Computed values

A nanosheet of nickel selenide (NiSe) was studied in PBE, where its mean nearest-neighbour (NN) spacing equals 2.340 Å, its thickness between the outermost atoms equals 2.591 Å, its a equals 3.897 Å and its average nearest-neighbor distance at the 8-coordinate Ni site equals 2.547 Å. As measured, Ni (Fm-3m) has a = 3.524 Å (fcc) and a density of 8.9 g/cm³ (fcc, 298 K). Within PBEsol, Ni (space group Fm-3m) is found to have an a of 3.462 Å, a density of 9.396 g/cm³, a mean nearest-neighbour (NN) spacing of 2.448 Å, a shortest center-to-vertex distance in the Ni coordination polyhedron of 2.448 Å and a d_max from Ni to its first coordination shell of 2.448 Å. In experiments on TiO2 (anatase, I41/amd), the electron mass is 1 m_e (single crystal). Within LDA, titanium dioxide (TiO2) (space group P6222) is found to have an effective mass of electrons of 1.15 mₑ. Within PBE, Cd7Pb (space group P4/mmm) is found to have a compression modulus of 61 GPa. Within r²SCAN, SnPb3O (space group Pm-3m) is found to have a compression modulus of 59 GPa. ordered MoS0.75SeTe0.25 (space group P3m1) was studied in rev-vdW-DF2, where its directionally averaged hole effective mass (harmonic mean) equals 1.132 mₑ. ordered Sn0.2Si0.8C (space group Cm) (uniaxial strain ∥ [010]: +1%) was studied in PET-OMAD-S (machine-learned potential), where its atomic volume equals 11.4 Å3/atom. NiPtSi (space group F-43m) was studied in LDA (remark: doubtful: the cell is unstable against strain in DFT), where its C11 equals 217.1 GPa, its C12 equals 203.1 GPa and its C44 equals -29.96 GPa. TaMo3 (space group Pm-3n) was studied in TPSS, where its DOS within ~0.2 eV of E_F equals 0.869 states/eV per atom. ordered BaZr0.5Ti0.5O3 (space group Fm-3m) was studied in r²SCAN, where its atomic volume equals 13.8 Å3/atom. Experimentally, ZnAg (Pm-3m) has a volume of 15.72 Å³/atom (diffraction). Within PBE, CsCl-type ZnAg is found to have an atomic volume of 16.0 Å3/atom. Experiment gives BAs (F-43m) a smallest direct gap of 4.12 eV (zinc blende, 300 K, spectroscopic ellipsometry). cubic BAs (space group F-43m) was studied in GFN1-xTB (tight binding), where its calculated E_g^dir equals 3.499 eV. ordered Ba1.5Sr1.5SnS (space group P-4m2) was studied in PBE0, where its calculated energy band gap equals 0.86 eV. ordered In0.75Ga0.125Al0.125P (space group Pm) was studied in GFN1-xTB (tight binding), where its Hill-averaged shear modulus G_H equals 26.87 GPa and its modulus of elasticity (Hill average) equals 71.35 GPa. MgSn3O4 (space group Cm) (+1.2% uniaxial strain along [001]) was studied in PBE+D3(BJ) (remark: doubtful), where its a equals 5.174 Å. zinc silicon nitride (ZnSiN2) (space group P3m1) was studied in r²SCAN, where its calculated energy band gap equals 1.18 eV. GaAl2 (space group P-3m1) (-1.5% uniaxial strain along [0001]) was studied in PBE, where its a equals 2.906 Å, its unit-cell edge length c equals 6.976 Å, its density equals 4.027 g/cm³, its mean nearest-neighbour (NN) spacing equals 2.853 Å and its average transverse strain equals 0.479 %. Within LDA, ordered Si0.5Ge0.25Sn0.25 (space group P-4m2) ((110) in-plane biaxial strain of +1%) is found to have an atomic volume of 23.8 Å3/atom. gamma-titanium monohydride (space group P42/mmc) (P = 7.5 GPa) was studied in PET-OMat-S (machine-learned potential), where its atomic volume equals 9.5 Å3/atom. Within GFN1-xTB (tight binding), CSi9 (space group I-4) is found to have a directionally averaged hole effective mass (harmonic mean) of 0.529 mₑ, a Hill-averaged shear modulus G_H of 54.56 GPa, a modulus of elasticity (Hill average) of 139.4 GPa, a C11 of 165.4 GPa and a C12 of 66.96 GPa. Within PBE, a nanosheet of GeWTe3 is found to have an electron affinity (EA) of 4.19 eV. Within r2SCAN+rVV10, a sheet of BiSbTe3 (+0.8% biaxial strain in its plane) is found to have an ionization potential (IP) of 5.32 eV. ordered Cd0.75Zn0.25S (space group P-43m) was studied in r²SCAN, where its calculated energy band gap equals 1.72 eV. Within SevenNet-0 (machine-learned potential), CrVTi4C4 (space group C2/m) is found to have a heat of formation of -0.58 eV atom⁻¹.